LDA gives cubic FeLu3Sb [No. 221] an average volume per atom of 23.0 Å³/atom.
r2SCAN predicts that orthorhombic GeSiSn2 [No. 25] (under uniaxial strain of -1.5% in the [010] direction) has an average volume per atom of 27.6 Å³/atom.
PET-OMAD-S (machine-learned potential) predicts that MgLu2O4 [Imma] has an average volume per atom of 13.0 Å³/atom.
GFN1-xTB (tight binding) predicts that monoclinic AsGa3InN3 [No. 8] (under biaxial strain of +1% in the (010) plane) has an average volume per atom of 16.1 Å³/atom.
optB86b-vdW gives hexagonal GaO3Sc [No. 194] an average volume per atom of 11.1 Å³/atom.
PBEsol predicts that monoclinic AcK2LaSe4 [No. 10] has an average volume per atom of 32.4 Å³/atom.
PET-OMat-S (machine-learned potential) gives SiGe [P-6m2] an average volume per atom of 22.0 Å³/atom.
LDA gives Al2GeSi [Cm] an average volume per atom of 17.0 Å³/atom.
HSE06 gives orthorhombic Cu2MgTa [No. 47] an average volume per atom of 15.2 Å³/atom.
BEEF-vdW predicts that orthorhombic AlTa2Zn [No. 38] (under biaxial strain of +3% in the (001) plane) has an average volume per atom of 17.2 Å³/atom.
PBEsol predicts that Y6Ge3Se2S [C2/m] (+1.5% biaxial strain in the (001) plane) has an average volume per atom of 23.9 Å³/atom.
r2SCAN gives monoclinic B2Ga2InP5 [No. 8] an average volume per atom of 17.4 Å³/atom.
r2SCAN gives monoclinic C3Si6Sn [No. 8] an average volume per atom of 15.2 Å³/atom.
PET-OMat-S (machine-learned potential) gives tetragonal AgInLa6Zn4 [No. 139] (under uniaxial strain of +2.4% in the [001] direction) an average volume per atom of 27.7 Å³/atom.
HSE06 gives tetragonal InNiZr2 [No. 123] an average volume per atom of 19.0 Å³/atom.
PET-OMAD-S+D3(BJ) (machine-learned potential) gives orthorhombic tridymite (SiO2) [C2221] (+1% biaxial strain in the (100) plane) an average volume per atom of 14.7 Å³/atom. Experiment gives unstrained SiO2 (C2221) a volume of 15.08 Å³/atom (diffraction).
HSE06 predicts that triclinic CsH4Rb3Se4 [No. 1] has an average volume per atom of 31.5 Å³/atom.
AM05 predicts that HgS [P42/mnm] has an average volume per atom of 27.3 Å³/atom. As measured, HgS (F-43m) has a volume of 25.05 Å³/atom (diffraction).
TM predicts that trigonal InMo2O8Sc [No. 164] has an average volume per atom of 17.5 Å³/atom.
PET-OMAD-S (machine-learned potential) predicts that monoclinic Mg3O4Zn [No. 12] (under biaxial strain of -0.75% in the (100) plane) has an average volume per atom of 9.4 Å³/atom.
LDA predicts that cubic BRh6Zr2 [No. 225] has an average volume per atom of 13.8 Å³/atom.
PET-OMAD-S (machine-learned potential) predicts that InAl3P3Sb [R3m] has an average volume per atom of 23.6 Å³/atom.
LDA gives trigonal AgF6KZr [No. 149] (at 20 GPa) an average volume per atom of 11.9 Å³/atom.
GAM gives tetragonal GaGeMn [No. 129] an average volume per atom of 16.4 Å³/atom.